{"formula": "ScInTe2Se", "sg": "P2/m", "xc": "GGA-PBEsol", "remark": "without LO-TO splitting", "highest Γ-point phonon frequency [cm-1]": 210}
{"formula": "SnCo2O5", "sg": "C2/c", "xc": "r²SCAN", "maximum local spin moment [Bohr magnetons]": 2.900}
{"formula": "Mg2SSe", "sg": "P-4m2", "case": "biaxially strained by +2% in the (001) plane, cell otherwise fixed", "xc": "HSE", "computed smallest direct gap [eV]": 3.703}
{"formula": "proustite (Ag3AsS3)", "case": "uniaxial strain ε = -3% along [0001]", "xc": "SevenNet-l3i5 (machine-learned potential)", "remark": "doubtful: it relaxed to a cell whose proportions differ from the given one's by over 8%", "ΔE vs. the undeformed cell [meV per atom]": 0.320, "uniaxial normal stress (compression negative) [GPa]": -0.135}
{"formula": "HgTi3", "sg": "Pm-3m", "xc": "GGA-PBEsol", "remark": "doubtful", "average Fermi velocity [10⁵ m/s]": 2.387}
{"formula": "SbNbC2", "case": "nanosheet", "xc": "GGA-PBEsol", "remark": "doubtful", "CBM depth below vacuum [eV]": 5.12}
{"formula": "Al8Cu3Ir", "sg": "C222", "xc": "PET-OMAD-S (machine-learned potential)", "lowest optical phonon frequency at Γ (imaginary shown as negative) [cm-1]": 59.86}
{"formula": "zinc-blende ZnS", "sg": "F-43m", "xc": "GGA-PBE", "energy per atom referenced to form 1 in space group P63mc [meV per atom]": -0.58}
{"formula": "Sn2SrPbO6", "sg": "Fm-3m", "xc": "GGA-PBEsol", "remark": "doubtful", "hole effective mass (harmonic mean over directions) [m_0]": 1.153}
{"formula": "LaTa3O9", "sg": "C2/m", "case": "+2% uniaxial strain along [010]", "xc": "GGA-PBEsol", "a-axis lattice constant [Å]": 16.49, "b-axis length [Å]": 5.652, "c [Å]": 9.621, "crystal density [g cm⁻³]": 7.457, "average nearest-neighbour interatomic distance [Å]": 2.006, "shortest O–X distance (X in the first shell) [Å]": 1.899}
{"formula": "AlW2N", "sg": "P6_3/mmc", "case": "-3% equibiaxial strain in (11-20)", "xc": "r²SCAN", "density of states within about 0.2 eV of the Fermi energy [states/eV per atom]": 0.460}
{"formula": "NiFe2", "sg": "P-3m1", "case": "-2% equibiaxial strain in (0001)", "xc": "EAM (force field)", "atomic volume [Å³/atom]": 11.1}
{"formula": "BiSb3Se3Te3", "case": "nanosheet, under an in-plane biaxial strain of +2.4%", "xc": "GGA-PBEsol", "remark": "doubtful", "CBM depth below vacuum [eV]": 4.76}
{"formula": "ScLaO3", "sg": "P3m1", "xc": "DFT-LDA", "E_f [eV per atom]": -3.70}
{"formula": "GaInCu2O4", "sg": "P-3m1", "xc": "GGA-PBEsol", "E_f [eV per atom]": -1.24}
{"formula": "SnSi2O6", "sg": "C222", "case": "uniaxial strain ε = +1% along [010]", "xc": "DFT-LDA", "a-axis lattice constant [Å]": 5.151, "b-axis length [Å]": 9.525, "c [Å]": 5.785, "crystal density [g cm⁻³]": 3.170, "average nearest-neighbour interatomic distance [Å]": 1.636, "shortest O–X distance (X in the first shell) [Å]": 1.597}
{"formula": "ScAsO4", "sg": "I-4", "xc": "GGA-PBEsol", "remark": "without LO-TO splitting", "highest Γ-point phonon frequency [cm-1]": 951}
{"formula": "Co2RhPt", "sg": "P2/m", "xc": "WC", "net magnetization [μB/atom]": 1.14}
{"formula": "CsCl-type ScMg", "xc": "WC", "density of states within about 0.4 eV of the Fermi energy [states/eV per atom]": 1.136}
{"formula": "FeLiO2", "sg": "P6_3mc", "case": "+1.5% equibiaxial strain in (0001)", "xc": "rigid-ion Morse (force field)", "remark": "not the ground state", "ΔE vs. the undeformed cell [meV per atom]": 5.114, "direction-averaged in-plane stress σip (positive for tension) [GPa]": 6.196}
{"formula": "K5AgS3", "sg": "P-62m", "xc": "MACE-MPA-0 (machine-learned potential)", "remark": "without LO-TO splitting", "highest Γ-point phonon frequency [cm-1]": 237}
{"formula": "AgScS2", "sg": "R3m", "xc": "SevenNet-l3i5+D3(BJ) (machine-learned potential)", "atomic volume [Å³/atom]": 20.3}
{"formula": "Nb2ZrTi3N6", "sg": "P3m1", "case": "external pressure of 12 GPa", "xc": "TPSS", "density of states within about 0.4 eV of the Fermi energy [states/eV per atom]": 0.406}
{"formula": "Sn", "sg": "Pm-3m", "xc": "CHGNet 0.3.0 (machine-learned potential)", "atomic volume [Å³/atom]": 31.2, "experimental value": "Sn (I41/amd): volume 27.05 Å³/atom (diffraction)"}
{"formula": "PtSeTe", "sg": "P3m1", "case": "-3.6% biaxial strain in the (10-10) plane", "xc": "rev-vdW-DF2", "density of states within about 0.2 eV of the Fermi energy [states/eV per atom]": 0.348, "ΔE vs. the undeformed cell [meV per atom]": 22.40, "direction-averaged in-plane stress σip (positive for tension) [GPa]": -4.645}
{"formula": "Co3Ni5B4", "sg": "Amm2", "case": "-1% biaxial strain in the (001) plane", "xc": "GGA-PBE", "d_max from B to its first coordination shell [Å]": 2.236, "perpendicular strain ε⊥ along the (001) normal [%]": 0.852}
{"formula": "GeTe", "sg": "P6_3mc", "xc": "rVV10", "crystal density [g cm⁻³]": 4.652, "average nearest-neighbour interatomic distance [Å]": 2.830, "a-axis lattice constant [Å]": 5.109, "c [Å]": 6.324, "shortest Ge nearest-neighbor distance [Å]": 2.830, "experimental value": "GeTe (R3m): density 6.14 g/cm³"}
{"formula": "Ti2SrBaO6", "sg": "Fm-3m", "xc": "GGA-PBEsol", "computed bandgap energy [eV]": 1.83, "experimental value": "Ba0.5Sr0.5TiO3 (alloy, Pm-3m): optical gap 3.96 eV (film)"}
{"formula": "CoMnF4", "sg": "Cmm2", "xc": "MACE-MPA-0 (machine-learned potential)", "K0 [GPa]": 86}
{"formula": "IrYC2", "sg": "Amm2", "xc": "PET-OMat-S (machine-learned potential)", "K0 [GPa]": 170}
{"formula": "AlSb", "sg": "P6_3/mmc", "xc": "GGA-PBE", "E_f [eV per atom]": 0.02, "experimental value": "AlSb (zincblende, F-43m): formation enthalpy -50.2 kJ/mol (300 K)"}
{"formula": "Li5Cl4Br", "sg": "I4/mmm", "case": "at 4 GPa", "xc": "PET-OMAD-S (machine-learned potential)", "remark": "without LO-TO splitting", "highest Γ-point phonon frequency [cm-1]": 407, "experimental value": "LiBr0.2Cl0.8 (alloy, Fm-3m): highest zone-centre phonon 189 cm⁻¹ (film, 295 K, far-infrared transmission minimum)"}